Calculations on CeIn3 in Pm-3m with revPBE (remark: in its own antiferromagnetic order) yield a net spin moment of 0.00 Bohr magnetons per atom.

With PBE+U, we obtain for rhombohedral CuFeO2 a unit-cell parameter a of 3.091 Å and a unit cell dimension c of 17.214 Å. Experiment gives it a = 3.035, c = 17.166 Å (delafossite).

Calculations on KCN in Pmmn with DFT-r2SCAN yield a unit-cell parameter a of 4.208 Å, a b-axis length of 6.079 Å and a unit cell dimension c of 5.283 Å. When KCN (Pmmn) is measured, a = 4.187 Å (45 K, time-of-flight neutron powder diffraction, on the paper's own axes).

With HSEsol, we obtain for K2WO4 in C2/m a cell volume per atom of 18.0 Å³/atom. Measurements on it find a volume of 18.36 Å³/atom (diffraction).

With PBE0, we obtain for β-Mg2Si a formation energy of -0.20 eV atom⁻¹. Measurements on Mg2Si (Fm-3m) find a formation enthalpy of -63.59 kJ/mol (cubic).

With rev-vdW-DF2, we obtain for half-Heusler ZrCoSb in F-43m an elastic stiffness constant C33 of 276 GPa, an elastic stiffness constant C44 of 67.8 GPa and an elastic stiffness constant C66 of 67.8 GPa.

Calculations on delafossite CuGaO2 in R-3m with HSEsol yield a theoretical bandgap energy of 2.55 eV. Experiment gives CuGaO2 (R-3m) a band gap of 2.55 eV (powder, optical absorption).

With rev-vdW-DF2, we obtain for B2 TiFe a unit-cell parameter a of 2.933 Å. In experiments on it, a = 2.977 Å (CsCl structure, 298 K).

Calculations on Ca2CuO3 in Immm with BEEF-vdW yield a cell volume per atom of 13.0 Å³/atom. In the lab, it shows a volume of 12.56 Å³/atom (diffraction).

With r²SCAN+D3, we obtain for RuO2 in P42/mnm a unit-cell parameter a of 4.486 Å and a unit cell dimension c of 3.106 Å. Measurements on RuO2 (P42/mnm) find a = 4.51, c = 3.11 Å (tetragonal).

With PBE0, we obtain for TaCl3 in C2/m a cell volume per atom of 27.1 Å³/atom. Experiment gives TaCl3 (Fd-3m) a volume of 41.17 Å³/atom (diffraction).

Calculations on Li in Im-3m with r²SCAN, at 300 K with vibrations yield a cell volume per atom of 21.9 Å³/atom. Experimentally, it has a volume of 21.05 Å³/atom (20 K, diffraction).

Calculations on NaVSi2O6 in C2/c with vdW-DF-cx yield a theoretical bandgap energy of 0.00 eV.

With DFT-PBEsol, we obtain for NaCl-type BaS an elastic stiffness constant C33 of 104 GPa, an elastic stiffness constant C44 of 18.2 GPa and an elastic stiffness constant C66 of 18.2 GPa.

Calculations on CaI2 in P-3m1 with DFT-HSE06 yield a cell volume per atom of 45.9 Å³/atom.

Calculations on CaZn2 in Imma with MS2 yield a formation energy of -0.25 eV atom⁻¹. In experiments on it, the formation enthalpy is -22.5 kcal/mol (298 K).

With revPBE, we obtain for Bi2MnTe4 in R-3m (remark: it relaxed far from the starting structure) a unit-cell parameter a of 4.384 Å and a unit cell dimension c of 52.080 Å. Experimentally, Bi2MnTe4 (R-3m) has a = 4.324, c = 40.888 Å (295 K, X-ray powder diffraction).

Calculations on Be3Al2Si6O18 beryl with r²SCANh yield an isotropic modulus of rigidity of 80.8 GPa, a polycrystalline elastic modulus E of 212 GPa, a polycrystalline Poisson's ratio ν of 0.314, an elastic stiffness constant C11 of 320 GPa, an elastic stiffness constant C12 of 136 GPa and an elastic stiffness constant C13 of 127 GPa. When it is measured, the shear modulus is 79.2 GPa (beryl, 298 K, isotropic average), the Poisson's ratio is 0.309 (beryl, single crystal, 298 K, sample of density 2.698 g/cm3, Hill average from single-crystal elastic constants, ultrasonic pulse), the C11 is 297.1 GPa (beryl, single crystal, 298 K, sea-green natural crystal), the C12 is 128.9 GPa (hexagonal, single crystal, 298 K) and the C13 is 114.5 GPa (beryl, single crystal, 298 K).

With DFT-r2SCAN, we obtain for YB6 in Pm-3m a cohesive energy E_coh of 6.36 eV atom⁻¹.

Calculations on GdNi in Cmcm with optB86b-vdW yield a unit-cell parameter a of 3.710 Å, a b-axis length of 10.249 Å and a unit cell dimension c of 4.200 Å. Measurements on it find a = 3.764, b = 10.329, c = 4.242 Å (diffraction, on the paper's own axes).

With DFT-r2SCAN, we obtain for Hf2Au in I4/mmm a formation energy of -0.47 eV atom⁻¹.

With DFT-HSE06, we obtain for tetragonal BiOBr in P4/nmm a unit-cell parameter a of 3.908 Å and a unit cell dimension c of 9.011 Å. Experimentally, it has a = 3.915, c = 8.076 Å (tetragonal).

Calculations on TlSe-type TlInTe2 (lattice parameters and atomic positions from r2SCAN+rVV10) with QSGW yield a theoretical bandgap energy of 1.39 eV. As measured, it has a band gap of 0.86 eV (indirect).

With RPA, we obtain for CrF3 in R-3c (DFT+U geometry obtained with the r2SCAN functional) (remark: from antiferromagnetic bcc Cr and F₂ molecules) a formation energy of -2.89 eV atom⁻¹. Measurements on it find a formation enthalpy of -1110 kJ/mol (298 K).